DFT results

GaAlSb2 (R3m)
functional: PET-OMAD-S (machine-learned potential)
mean atomic volume: 28.8 Å³ per atom

TiZrMgO5 (Amm2), sheared by +3% between the [100] and [010] axes
functional: LDA
harmonic average of the effective mass of holes over crystal directions: 2.924 mₑ

GaAlIn2O6 (Cm)
functional: PBEsol
lattice parameter a: 12.13 Å
unit-cell edge length b: 3.125 Å
unit cell dimension c: 6.393 Å
mass density: 6.027 g/cc
average nearest-neighbor distance: 1.935 Å
conventional unit-cell parameter β: 106.3 °

ScNbS4 (P2/m), +2.25% biaxial strain in the (100) plane
functional: r²SCAN
average DOS within approximately ±0.2 eV of the Fermi level: 0.080 states/eV per atom

WLi2O4 (Fd-3m)
functional: PBE
mean atomic volume: 11.1 Å³ per atom
experiment: WLi2O4 (C2/c): volume 10.36 Å³/atom (diffraction)

Mg3SeTe2 (P3m1)
functional: LDA
conduction-band effective mass: 0.19 mₑ

Mo2Se3Te (P3m1)
functional: r²SCAN
remark: doubtful: it includes the strain energy of another functional's geometry
formation energy per atom: -0.59 eV atom⁻¹

SiGe7 (Pmm2)
functional: SevenNet-l3i5 (machine-learned potential)
lowest zone-centre optic mode frequency (negative when imaginary): 73.55 cm⁻¹

SnMo3S8 (P-6m2), (0001) plane strained biaxially by +1%
functional: r²SCAN+D3(BJ)
out-of-plane strain normal to (0001): -0.348 %

NiCo2HfSi4 (Pm), at the lattice parameters of HfPt2NiSi4
functional: r²SCAN
average DOS within approximately ±0.2 eV of the Fermi level: 0.608 states/eV per atom

TaTi (Cmmm)
functional: PET-OMat-S (machine-learned potential)
remark: without LO-TO splitting
ω_max(Γ): 166 cm⁻¹

SrCa3S (Pm-3m)
functional: PET-OMAD-S (machine-learned potential)
lowest zone-centre optic mode frequency (negative when imaginary): 87.75 cm⁻¹